First-principles data

Within r²SCAN, tetragonal Sr2CaWO6 [I4/m, tetragonal] is found to have a computed minimum vertical gap between the valence and conduction bands of 3.57 eV and a computed band-gap energy (incl. SOC) of 3.48 eV. As measured, Sr2CaWO6 (double perovskite, P21/c) has a band gap of 3.51 eV (powder, optical gap quoted from earlier work).